Computed values

| Compound | Space group | System | Theory | Theoretical band-gap energy [eV] | experiment |
|---|---|---|---|---|---|
| wurtzite CdTe | P6<sub>3</sub>mc, hexagonal | - | hybrid DFT (HSE06) | 1.56 | CdTe (P63mc): band gap 1.47 eV (film, UV-Vis absorption) |
| orthorhombic Cd<sub>2</sub>AlNO<sub>2</sub> | Cmc2<sub>1</sub>, orthorhombic | - | hybrid DFT (HSE06) | 1.97 | - |
| hexagonal ScAlCO | P6<sub>3</sub>mc, hexagonal | uniaxially strained by -1.6% along [1-100] | GLLB-SC | 2.37 | - |
| B3 ZnO | - | uniaxially strained by +4.5% along [001] | hybrid DFT (HSE06) | 2.15 | unstrained ZnO (zinc blende, F-43m): band gap 3.27 eV |
| rhombohedral Sc<sub>4</sub>In<sub>2</sub>AlN<sub>7</sub> | R3m, rhombohedral | - | r2SCAN+D3(BJ)-ATM | 1.37 | - |
| monoclinic CuGaSeS | Cc, monoclinic | - | MS-B86bl | 0.62 | CuGaSeS (I-42d): band gap 2.08 eV (experimental value quoted from Samanta) |
| KNaCu2Se2 | P-3m1 | -3% biaxial strain in the (0001) plane | r2SCANh | 1.22 | - |
| Ga3NAs2 | I-4m2 | +1.5% biaxial strain in the (001) plane | hybrid DFT (HSE06) | 0.37 | - |